First-principles data

| formula | space group | method | remark | average volume per atom [Å³/atom] | experiment |
|---|---|---|---|---|---|
| NiCu2Al | P3m1, trigonal | MACE-MPA-0 (machine-learned potential) | - | 12 | - |
| SnGeO4 | P21/c, monoclinic | SevenNet-0+D3(BJ) (machine-learned potential) | - | 11 | - |
| RuCoSi2 | P4/mmm, tetragonal | PBEsol | - | 11 | - |
| In2PSb | P-4m2 | PET-MAD-S 1.6 (machine-learned potential) | - | 30 | - |
| LaSi2NbO8 | I-4m2, tetragonal | PBE | - | 12 | - |
| GaSe | P63/mmc | PBE | - | 21 | GaSe (P-6m2): volume 24.14 Å³/atom (diffraction) |
| In2Ga2As3N | Pm, monoclinic | PET-MAD-S 1.6 (machine-learned potential) | - | 22 | - |
| Cs2SnI6 | Fm-3m, cubic | LDA | - | 41 | volume 43.67 Å³/atom (293 K, diffraction) |
| chalcopyrite CuAlSe2 | - | PET-OMat-S (machine-learned potential) | - | 22 | volume 21.54 Å³/atom (diffraction) |
| Cu2NiSn | Pmmn, orthorhombic | PBEsol | - | 13 | Cu2NiSn (Fm-3m): volume 13.26 Å³/atom (diffraction) |
| Ti2SiGe | C2/m | MACE-MPA-0 (machine-learned potential) | doubtful | 15 | - |
| Al2InP2As | Cm, monoclinic | MACE-MPA-0 (machine-learned potential) | - | 23 | - |
| In2GaB2AlAs6 | Cm, monoclinic | LDA | - | 20 | - |
| Al2NP | P3m1, trigonal | MACE-MPA-0 (machine-learned potential) | - | 15 | - |
| TiNiGe | Pnma, orthorhombic | r2SCAN | - | 14 | - |
| YAl3F12 | Im-3m, cubic | r2SCAN | - | 14 | - |
| MnP-type PtGe | Pnma, orthorhombic | LDA | - | 16 | volume 16.08 Å³/atom (diffraction) |
| Sc3In2GaN6 | C2, monoclinic | PET-OMat-S+D3(BJ) (machine-learned potential) | - | 11 | - |
| Zn6SeSTe4 | C222 | PBE | - | 27 | - |
| Sn2Si3C4Ge | P3m1, trigonal | PET-OMAD-S (machine-learned potential) | - | 14 | - |
| NaGeSiN3 | Cm, monoclinic | LDA | - | 11 | - |
| NbWCN | P3m1 | PET-MAD-S 1.6 (machine-learned potential) | - | 11 | - |
| PbFCl-type ZrOS | - | PBE | - | 14 | ZrOS (P213): volume 15.40 Å³/atom (diffraction) |
| anatase HfO2 | I41/amd | PBEsol | - | 14 | HfO2 (P21/c): volume 11.53 Å³/atom (diffraction) |